Calculations on MgCdO$_{2}$ (P4/mmm) with SevenNet-0 (machine-learned potential) yield a volume of 12.0 Å³/atom. With MACE-MPA-0 (machine-learned potential), we obtain for anti-ThCr2Si2-type La$_{2}$BiO$_{2}$ a volume of 23.6 Å³/atom. Calculations on BaSrTiRuO$_{6}$ (P4mm) (1 + 1 superlattice) with SevenNet-0 (machine-learned potential) yield a volume of 12.8 Å³/atom. Calculations on Ga4PAsBi2 (Cm) with PET-OMat-S (machine-learned potential) yield a volume of 27.8 Å³/atom. With AM05, we obtain for CuAu-ordered InGaSb$_{2}$ (1 + 1 superlattice) a volume of 32.3 Å³/atom. With PBE, we obtain for SnGeSeS (Pm) (2 + 2 superlattice) a volume of 24.4 Å³/atom. With EAM (force field), we obtain for PtAu (Cmmm) (3 + 3 superlattice) a volume of 16.4 Å³/atom. Calculations on CsVBr3 (P63/mmc) with PBEsol (remark: not the ground state) yield a volume of 30.8 Å³/atom. Experiment gives it a volume of 31.36 Å³/atom (diffraction). Calculations on Zn$_{2}$C$_{2}$Co$_{3}$Ni$_{3}$ (R$\bar{3}$m) (2 + 2 superlattice) with SevenNet-0 (machine-learned potential) yield a volume of 10.6 Å³/atom. With SevenNet-l3i5 (machine-learned potential), we obtain for Li$_{2}$VS$_{2}$ (Fmm2) a volume of 17.8 Å³/atom. With PBEsol, we obtain for Sc$_{2}$V$_{2}$AlGaAs$_{2}$ (P2$_{1}$) (2 + 2 superlattice) a volume of 16.2 Å³/atom. Calculations on Hf3Zr3O2 (P321) (1 + 1 superlattice) with SevenNet-l3i5 (machine-learned potential) yield a volume of 17.9 Å³/atom. Calculations on ZrSnS$_{4}$ (C2/m) with r²SCAN+D3(BJ) yield a volume of 23.1 Å³/atom. With r2SCAN, we obtain for NaAgO (P$\bar{4}$2m) (2 + 2 superlattice) a volume of 19.0 Å³/atom. Experiment gives NaAgO (I-4m2) a volume of 17.37 Å³/atom (diffraction). With PBEsol, we obtain for Ta$_{2}$SnSiC$_{4}$ (P3m1) (1 + 1 superlattice) a volume of 13.6 Å³/atom. With PBE, we obtain for InAlAsSb (Pmm2) a volume of 29.7 Å³/atom.